| crystal | symmetry | case | experiment | theory | remark | result |
|---|---|---|---|---|---|---|
| magnesium chromite (MgCr2O4) | Cmc21, #36 | - | - | vdW-DF-C09 | - | magnetic moment per atom 0.00 μB per atom |
| Ge3SiC2 | P3m1 | - | - | r²SCAN+rVV10 | - | volume per atom 15.3 Å3/atom |
| ZrMoN2 | P-3m1, #164 | [0001] axis strained uniaxially by +2% | - | PET-OMat-S (machine-learned potential) | - | volume per atom 11.2 Å3/atom |
| CoNiSi4 | C2/m, #12 | - | - | LDA | - | volume per atom 12.4 Å3/atom |
| NbW3 | Cmmm, #65 | +3% equibiaxial strain in (001), other strain components zero | - | PBEsol | - | average nearest-neighbor distance 2.762 Å; shortest Nb nearest-neighbour distance 2.829 Å; maximum first-shell bond length around niobium 2.831 Å |
| galena (lead sulfide) | Fm-3m, #225 | R3m before relaxation | shear modulus 31.9 GPa (galena, 298 K, isotropic average), Young's modulus 84 GPa (cubic, polycrystal, 293 K), C11 127 GPa (galena, single crystal, 298 K), C12 29.8 GPa (galena, single crystal, 298 K), C44 24.8 GPa (300 K) | MACE-MPA-0 (machine-learned potential) | - | G_VRH 25.23 GPa; Hill-averaged Young's modulus 64.80 GPa; second-order elastic constant C11 112.9 GPa; second-order elastic constant C12 18.52 GPa; second-order elastic constant C44 16.14 GPa; total energy with respect to the NaCl-type structure 0.00 meV atom⁻¹ |
| Nb2WMoS8 | Pmm2, #25 | ε_biax = +1% in the (010) plane | - | PBE+D3(BJ) | - | D(E) averaged from about 0.4 eV below to about 0.4 eV above EF 0.432 states/eV per atom; strain energy 2.822 meV atom⁻¹; direction-averaged in-plane stress σip (positive for tension) 2.472 GPa |
| GaSb | I-4m2 | -2.25% uniaxial strain along [110] | - | LAK | doubtful | strain energy 2.930 meV atom⁻¹ |
| LaBa2NbO6 | Amm2, #38 | - | LaBa2NbO6 (C2/m): volume 15.61 Å³/atom (300 K, diffraction) | PBE | - | volume per atom 18.4 Å3/atom |
| rocksalt gallium nitride | Fm-3m, #225 | - | GaN (P63mc): band gap 3.5 eV (bulk) | TASK | - | calculated min. direct gap 3.318 eV |
| Sr2PbSnO6 | P4/mmm, #123 | - | - | SevenNet-0 (machine-learned potential) | - | volume per atom 14.8 Å3/atom |
| ZrPt3Se8 | P2/m, #10 | +1.6% equibiaxial strain in (001), other strain components zero | - | r²SCAN | - | D(E) averaged from about 0.4 eV below to about 0.4 eV above EF 0.205 states/eV per atom |
| Al3RhN | Pm-3m, #221 | - | - | PBE | - | D(E) averaged from about 0.2 eV below to about 0.2 eV above EF 0.274 states/eV per atom; G_VRH 43.37 GPa; Hill-averaged Young's modulus 119.5 GPa; second-order elastic constant C11 191.8 GPa; second-order elastic constant C12 149.1 GPa; second-order elastic constant C44 69.49 GPa |
| Nb2WVO8 | C2/m, #12 | - | - | MACE-MPA-0 (machine-learned potential) | not the ground state; doubtful: it relaxed to a cell whose proportions differ from the given one's by over 8% | volume per atom 12.1 Å3/atom |
| rocksalt silver bromide | Fm-3m, #225 | ε_biax = +1% in the (111) plane | - | r²SCAN | - | wavenumber of the lowest-lying optical phonon at the Brillouin zone centre (negative if imaginary) 77.65 cm⁻¹ |
| AuIn4 | Ccce, #68 | +2% equibiaxial strain in (010), other strain components zero | - | WC | - | D(E) averaged from about 0.2 eV below to about 0.2 eV above EF 0.403 states/eV per atom |